GaB2P3 (Imm2, orthorhombic); DFT-r2SCAN; E_form -0.34 eV/atom
PdPtSe4 (C2/m, monoclinic); rVV10; average DOS within approximately ±0.2 eV of the Fermi level 0.369 states/eV per atom
Ga2PdBa2, (001)-oriented slab, about 11 Å thick (on the ordered crystal's own axes); DFT-HSE06; average DOS within approximately ±0.2 eV of the Fermi level 0.624 states/eV per atom
ZrPd4Zn5 (P4/mmm), neutral Zr vacancy, 40-atom cell; TM; average DOS within approximately ±0.4 eV of the Fermi level 0.463 states/eV per atom
KH2N (P21212, orthorhombic); DFT-PBEsol; mean atomic volume 12.6 A^3/atom [experiment: KH2N (P21/m): volume = 13.86 Å³/atom (diffraction)]
Ga2Nb5Sb (I4/mcm, tetragonal), v(Sb)^0 defect, 32-atom cell, from the pure elements; SevenNet-l3i5 (machine-learned potential); E_f 4.28 eV
AlNb4C2As (P-6m2, hexagonal); DFT-HSE06; average DOS within approximately ±0.2 eV of the Fermi level 0.311 states/eV per atom
ordered Sn0.5Si2.5N4 (Pm, monoclinic), v(Si)^0 defect (site 2 of 5), 28-atom cell, from the pure elements; DFT-HSE06; E_f 7.89 eV
Cu2Ca3O5 (Immm, orthorhombic), F(O) defect (site 3 of 3), 20% F; DFT-r2SCAN; lattice parameter along the a axis 3.290 Å; b-axis lattice constant 3.692 Å; unit-cell parameter c 20.68 Å; ⟨d⟩ from the doped site to its 2 NNs 2.150 Å; ΔV_atom/V_atom 3.930 %
CuAuCaGe2 (I-4m2, tetragonal), (100) facet, 10.6 Å film; HSE03; work function Φ 4.14 eV
SnHfS4 (Pmc21, orthorhombic); vdW-DF-cx; theoretical E_gap 0.23 eV
ordered Hf0.5Zr0.5Al2 (F-43m, cubic); rVV10; average DOS within approximately ±0.4 eV of the Fermi level 0.384 states/eV per atom